[r²SCAN+D3(BJ)] C2H18CdN2O12S2 (P-1), (001) biaxial strain, ε = +1.6%: volume = 9.0 Å³ per atom [experiment: unstrained C2H18CdN2O12S2 (P-1): volume 9.09 Å³/atom (293 K, diffraction)]
[HSE06] wolframite indium orthotantalate, (001) biaxial strain, ε = -1%: volume = 12.0 Å³ per atom [experiment: unstrained InTaO4 (P2/c): volume 11.98 Å³/atom (diffraction)]
[vdW-DF3-opt1] CoAl2 (Fm-3m): volume = 14.7 Å³ per atom
[Stillinger-Weber (force field)] CdHg3S3Te (R3m): volume = 27.0 Å³ per atom
[HSE06] AgCd2InSe4 (Cm): volume = 28.7 Å³ per atom
[PBEsol] PuGa2 (P6/mmm), (11-20) biaxial strain, ε = +2.25%: volume = 19.7 Å³ per atom
[revTPSS] nickel monoxide (Fm-3m), (001) biaxial strain, ε = +0.8% (remark: not the ground state): volume = 9.3 Å³ per atom [experiment: unstrained NiO (Fm-3m): volume 9.12 Å³/atom (diffraction)]
[r²SCAN+D3(BJ)] C2H12F6N6Ti (C2/m), (001) biaxial strain, ε = -1.2%: volume = 9.4 Å³ per atom
[HSE06+D3(BJ)] ZrTiSe6 (P-1): volume = 21.3 Å³ per atom
[r²SCAN+rVV10] Ta4MoS10 (R3m): volume = 19.2 Å³ per atom
[PBEsol] Ge5SiC4 (Imm2), at 6 GPa: volume = 13.1 Å³ per atom
[r²SCAN] caesium iodate (R3m), (0001) biaxial strain, ε = -1.6%: volume = 20.0 Å³ per atom [experiment: unstrained CsIO3 (R3m): volume 20.37 Å³/atom (296 K, diffraction)]
[r²SCAN] Rb2SiSb2 (Ibam): volume = 39.5 Å³ per atom
[r²SCAN+D3(BJ)] CS2 (Cmce), at 4 GPa: volume = 19.9 Å³ per atom
[SevenNet-0 (machine-learned potential)] Cr2RuPt (Pmmm): volume = 13.4 Å³ per atom
[r²SCAN] VTi2SiC4 (P3m1): volume = 12.0 Å³ per atom
[PBEsol] TaNbCN (C2): volume = 10.8 Å³ per atom
[PET-OMat-S (machine-learned potential)] Rh10SnGe5 (Pm), (001) biaxial strain, ε = +3%: volume = 15.2 Å³ per atom
[r²SCAN] Pb8Cd2SeS5Te4 (Cm): volume = 28.8 Å³ per atom
[PET-OMAD-S (machine-learned potential)] PbHgSSe (P2/m): volume = 24.2 Å³ per atom
[vdW-DF2] Hf10PdPt (C2/m): volume = 21.8 Å³ per atom
[r²SCAN] RbMgCrCl6 (P312): volume = 28.1 Å³ per atom
[HSE06] CoRu2Pd3 (R32) (remark: doubtful): volume = 14.5 Å³ per atom
[PET-MAD-S 1.6 (machine-learned potential)] SnMgS2 (I-42d): volume = 27.6 Å³ per atom